Simulation summary

Q: What does DFT (r2SCAN) give for the (102) face of Pt-Cu-Ga compound Pt2CuGa [P4/mmm, no. 123]?
A: The work function is 5.09 eV.

Q: What does DFT (PBE) give for the (111) face of Pt-Be compound PtBe [Cmcm, no. 63]?
A: The work function is 5.17 eV.

Q: What does r2SCAN+rVV10 give for the (001) face of Hf2GaSb3 (hafnium gallium antimonide) [P-4m2, no. 115]?
A: The work function is 4.86 eV.

Task: estimate the DFT (PBE) result for the (001) face of CsSc4Ru2Te2 (cesium scandium ruthenium telluride) [P4/mmm, no. 123].
Answer: work function 1.44 eV

Q: What does DFT (r2SCAN) give for the (100) surface of CuAuO2 [C2/m]?
A: The work function is 5.72 eV.

Task: estimate the DFT (PBE) result for the (001) surface of K2Pt2Sn [Immm].
Answer: work function 1.47 eV

Q: What does DFT (PBE) give for the (111) face of Cu3Au-type Pt3Ti?
A: The work function is 5.19 eV.
Experimentally, it has a work function of 5.02 eV (single crystal, (111) face, ultraviolet photoelectron spectroscopy).

Q: What does DFT (r2SCAN) give for the (101) face of PdS2 (palladium sulfide) [Pnnm, no. 58]?
A: The work function is 5.12 eV.

Task: estimate the DFT (r2SCAN) result for the (001) face of SmNiGe (samarium nickel germanide) [P4/nmm, no. 129] (no spin).
Answer: work function 2.34 eV

Task: estimate the DFT (r2SCAN) result for the (001) surface of FeB-type YNi [Pnma] (no spin).
Answer: work function 3.01 eV

Task: estimate the DFT (PBE) result for the (100) face of LiBaCoGe (lithium barium cobalt germanide) [P21/m, no. 11] (no spin).
Answer: work function 2.54 eV

Task: estimate the DFT (PBE) result for the (105) face of Pt-Be compound Pt2Be [I4/mmm, no. 139].
Answer: work function 5.21 eV